compound & space group & system & functional & remark & result & measured \\
\hline
tetragonal WGeSi & #99 & - & PBEsol & - & heat of formation -0.22 eV per atom & - \\
rhombohedral Cd$_{3}$Ga$_{2}$O$_{6}$ & #160 & ε_[11-20] = -3%, uniaxial & PBEsol & - & cell volume per atom 13.2 Å^3/atom & - \\
trigonal Ta$_{2}$W$_{3}$CN$_{4}$ & #156 & - & PET-OMat-S (machine-learned potential) & - & modulus of rigidity (Hill average) 185.6 GPa; VRH Young's modulus 472.5 GPa; C$_{11}$ 616.9 GPa; C$_{12}$ 205.9 GPa; C$_{13}$ 204.2 GPa; C$_{33}$ 665.1 GPa & - \\
rhombohedral Sn$_{2}$SiC & #160 & - & LDA & - & heat of formation 0.57 eV per atom & - \\
orthorhombic TiAu$_{3}$Al$_{8}$ & #21 & - & MACE-MPA-0 (machine-learned potential) & - & cell volume per atom 17.9 Å^3/atom & - \\
rhombohedral CuAuO$_{2}$ & #166 & under 8 GPa & PBE & doubtful & d$_{min}$(O–first shell) 2.000 angstrom; first-shell O bond distance (max.) 2.008 angstrom & - \\
tetragonal Fe$_{2}$RuNi$_{2}$ & #107 & - & PET-OMat-S (machine-learned potential) & - & modulus of rigidity (Hill average) 82.19 GPa; VRH Young's modulus 213.6 GPa; C$_{11}$ 321.9 GPa; C$_{12}$ 77.62 GPa; C$_{13}$ 143.9 GPa; C$_{33}$ 224.5 GPa & - \\
rhombohedral MgIn$_{2}$TiS$_{6}$ & #146 & - & PET-OMat-S (machine-learned potential) & - & modulus of rigidity (Hill average) 24.75 GPa; VRH Young's modulus 66.44 GPa; C$_{11}$ 115.1 GPa; C$_{12}$ 60.96 GPa; C$_{13}$ 44.75 GPa; C$_{33}$ 104.4 GPa & - \\
kappa-Al$_{2}$O$_{3}$ & - & (001) in-plane biaxial strain of +1% & r2SCAN+D3(BJ)-ATM & - & electron effective mass 0.39 m_0 & - \\
tetragonal TaNbAl$_{6}$ & #123 & (001) in-plane biaxial strain of +1% & MACE-MPA-0 (machine-learned potential) & - & energy relative to the unstrained structure 3.576 meV atom⁻¹; mean in-plane stress (negative in compression) 3.646 GPa & - \\
monoclinic Y$_{2}$In$_{3}$BN$_{6}$ & #8 & - & PET-OMat-S (machine-learned potential) & - & heat of formation -0.45 eV per atom & - \\
tetragonal HfO$_{2}$ & #136 & cell parameters taken from IrO$_{2}$ & PBEsol & - & mean nearest-neighbour distance 1.943 angstrom; mean distance between the hafnium site and the 6 closest atoms 1.978 angstrom & - \\
cubic LiIn & #221 & - & PW91 & without LO-TO splitting & highest phonon wavenumber at q = 0 (without LO–TO splitting) 287 cm⁻¹ & - \\
K2PtCl4 & P4/mmm & - & PBEsol & - & cell volume per atom 28.5 Å^3/atom & volume 29.23 Å³/atom (diffraction) \\
Bi$_{2}$Te$_{3}$ & - & two-dimensional crystal & WC & - & VBM depth below vacuum 5.30 eV & - \\
rhombohedral KNbO3 & R3m & - & r2SCAN & - & lowest optical phonon frequency at Γ (imaginary shown as negative) 185.5 cm⁻¹; one-third of the trace of the high-frequency dielectric tensor 4.873; zero-frequency electronic refractive index (directional average) 2.208; birefringence Δn (n$_{e}$ − n$_{o}$) -0.098 & KNbO3 (Amm2): electronic permittivity 4.69, refractive index 2.33 (at 633 nm); KNbO3 (orthorhombic, Amm2): size of the birefringence 0.1323 (single crystal, at 1064 nm) \\
CoAg & R-3m & - & PBEsol & - & density of states N(E) averaged over approximately E$_{F}$ ± 0.2 eV 1.134 states/eV per atom; mean Fermi velocity ⟨v$_{F}$⟩ 3.230 10⁵ m/s; spin polarization ratio near the Fermi energy -73.95 %; highest spin magnetic moment among all atomic sites 1.747 Bohr magnetons & - \\
Ba2SrTi3O9 & Amm2 & -1.5% biaxial strain in the (001) plane & PBE & - & electron effective mass 0.60 m_0 & - \\
monoclinic HgZn$_{5}$Te$_{6}$ & #8 & - & PBEsol & - & cell volume per atom 28.9 Å^3/atom & - \\
tetragonal BaCaF$_{4}$ & #123 & (001) in-plane biaxial strain of +1% & r2SCAN & - & electron effective mass 0.65 m_0 & - \\
cubic MnFeAuAl & #216 & - & PBEsol & - & computed band gap 0.00 eV & - \\
wolframite-type ScNbO$_{4}$ & #13 & - & r2SCAN & doubtful & d$_{min}$(O–first shell) 1.882 angstrom & - \\
trigonal Li$_{2}$HfN$_{2}$ & #164 & - & PBE & - & lowest optical phonon frequency at Γ (imaginary shown as negative) 188.9 cm⁻¹; one-third of the trace of the high-frequency dielectric tensor 7.079; zero-frequency electronic refractive index (directional average) 2.661 & - \\
wurtzite ZnTe & P63mc & +1% biaxial strain in the (0001) plane & PBEsol & - & computed band gap 1.01 eV & ZnTe (P63mc): band gap 2.3 eV (nanostructure, micro-photoluminescence of single nanowires at room temperature) \\
monoclinic RuCoNi & #12 & - & MACE-MPA-0 (machine-learned potential) & - & cell volume per atom 12.0 Å^3/atom & - \\
tetragonal HfTaMo$_{2}$ & #123 & - & PBEsol & - & in-plane ρλ product 5.103 10⁻¹⁶ Ω m²; ρ × λ parallel to the c axis 5.366 10⁻¹⁶ Ω m² & - \\
orthorhombic Ge$_{3}$Si$_{5}$ & #38 & (001) in-plane biaxial strain of +1.5% & PBEsol & - & energy relative to the unstrained structure 4.281 meV atom⁻¹; mean in-plane stress (negative in compression) 2.213 GPa & - \\
PtPdSe$_{2}$S$_{2}$ & - & two-dimensional crystal & PBE & - & unit cell dimension a 5.616 angstrom; cell parameter along the b axis 5.745 angstrom; mean nearest-neighbour distance 2.304 angstrom; vertical height h between the lowest and highest atoms 6.066 angstrom; d$_{min}$(S–first shell) 2.289 angstrom; first-shell S bond distance (max.) 2.358 angstrom & - \\
trigonal SiNb$_{2}$N$_{3}$ & #164 & - & PBEsol & doubtful: the k-mesh, or the interpolation on it, may be too coarse & density of states N(E) averaged over approximately E$_{F}$ ± 0.2 eV 0.416 states/eV per atom & - \\
monoclinic NaCuI$_{2}$O$_{6}$ & #7 & - & PBEsol & - & mean distance between the copper site and the 4 closest atoms 2.145 angstrom & - \\
rhombohedral MgRhP$_{2}$ & #160 & - & LDA & doubtful: it includes the strain energy of another functional's geometry & heat of formation -0.17 eV per atom & - \\
monoclinic Co$_{3}$NiCu$_{2}$ & #8 & - & MACE-MPA-0 (machine-learned potential) & - & modulus of rigidity (Hill average) 85.63 GPa; VRH Young's modulus 221.5 GPa; Poisson's ratio (Hill) 0.293; polycrystalline longitudinal sound velocity 5.741 km s⁻¹; transverse elastic wave velocity in the polycrystal 3.104 km s⁻¹; Debye temperature derived from elastic moduli 459.8 K & - \\